INa₃O (Pm-3m, cubic), (001)-plane biaxial strain: -2.4% | PBE | ΔE vs. the undeformed cell 5.093 meV/atom | half-trace of the in-plane stress tensor (compression negative) -1.627 GPa
KLaNbO₆Zr (F-43m, cubic) | LDA | average DOS within approximately ±0.2 eV of the Fermi level 0.252 states/eV per atom
rutile GeO₂ | PBE0 | theoretical energy gap 4.7 eV [experimental value: band gap = 4.68 eV (rutile, 10 K, optical absorption)]
Si2GeO6 (C222), +3% biaxial strain in the (100) plane, other dimensions held | CHGNet 0.3.0 (machine-learned potential) | ΔE vs. the undeformed cell 17.26 meV/atom | half-trace of the in-plane stress tensor (compression negative) 6.089 GPa
ZnSiO3 (Cm) | rigid-ion Morse (force field) | frequency of the lowest Γ-point optical mode (negative values denote imaginary frequencies) -153.4 cm^-1
AlAsIn₂Sb₂ (Imm2, orthorhombic) | PBEsol | ρ_calc 5.242 g/cm^3 | ⟨dNN⟩ 2.615 Å | a-axis lattice constant 4.404 Å | lattice parameter b 13.29 Å | lattice parameter c 6.225 Å | avg. NN distance at the Sb site (4 neighbors) 2.765 Å
CrNbO₄ (Pmn2₁, orthorhombic) | r²SCAN | magnetic moment per atom 0.5 μ_B/atom
Co₃Rh₃W₂ (Amm2, orthorhombic) | TPSS | volume 13 Å^3/atom
ordered PbHf₀.₅Ti₀.₅O₃ (P4mm, tetragonal), (100)-plane biaxial strain: -1.5% | r²SCAN | hole effective mass (harmonic mean over directions) 0.543 m_e | ΔE vs. the undeformed cell 4.547 meV/atom | half-trace of the in-plane stress tensor (compression negative) -3.686 GPa
GeTi (P6₃/mmc, hexagonal) | LDA (remark: doubtful) | ⟨vF⟩ 3.243 10⁵ m/s
ordered Pb₃WO₅Br₁.₅Cl₀.₅ (Amm2, orthorhombic), +2% [001] uniaxial strain | PBE (remark: doubtful) | electron effective mass 1.64 m_e
MnMoP₃Ta (R3, rhombohedral) | SevenNet-0 (machine-learned potential) | bulk modulus B0 162 GPa
ordered Ba₀.₅Ca₀.₅SnO₃ (P4mm, tetragonal) | vdW-DF-cx | theoretical direct band gap 0.813 eV
LiLaF4 (P-6m2) | PBE+D3(BJ) | formation enthalpy -3.8 eV/atom
HfSi2C3 (P3m1) | r²SCAN | volume 12 Å^3/atom
AsMgNa (P4/nmm, tetragonal) | GW (G0W0@PBE) | theoretical energy gap 1.7 eV
ordered Sc₀.₂₅Ga₀.₂₅Al₀.₅N (Pm, monoclinic), (010)-plane biaxial strain: +3% | PBEsol | frequency of the lowest Γ-point optical mode (negative values denote imaginary frequencies) 140.3 cm^-1 | mean electronic dielectric constant ε∞ 5.687 | directionally averaged long-wavelength refractive index 2.385
hcp Ag (P63/mmc), -1.2% biaxial strain in the (10-10) plane | WC | average DOS within approximately ±0.2 eV of the Fermi level 0.285 states/eV per atom | ⟨vF⟩ 12.96 10⁵ m/s
ordered Zr₀.₂₅Ti₀.₇₅Se₂ (P-4m2, tetragonal) | LDA | average DOS within approximately ±0.4 eV of the Fermi level 0.450 states/eV per atom
3R-CaSi₂ (R-3m, rhombohedral) | PBE | ρ0λ within the basal plane 48.05 10⁻¹⁶ Ω m² | bulk resistivity × MFP, c direction 37.69 10⁻¹⁶ Ω m²
ordered Hf₀.₂₅Ti₀.₇₅Si (Pmmm, orthorhombic), external pressure of 7.5 GPa | LDA | volume 14 Å^3/atom
mullite-type Al₄Bi₂O₉, (001)-plane biaxial strain: +1% | PBE | volume 13 Å^3/atom [experimental value: unstrained Al4Bi2O9 (Pbam): volume = 11.87 Å³/atom (diffraction)]
Ge3Si (R3m) | GFN1-xTB (tight binding) | frequency of the lowest Γ-point optical mode (negative values denote imaginary frequencies) 57.34 cm^-1
In₄O₇V₂ (P-3m1, trigonal) | PET-MAD-S 1.6 (machine-learned potential) | Hill shear modulus 12.13 GPa | E_VRH 33.17 GPa | elastic modulus C11 67.11 GPa | elastic modulus C12 43.27 GPa | elastic modulus C13 26.84 GPa | elastic modulus C33 54.22 GPa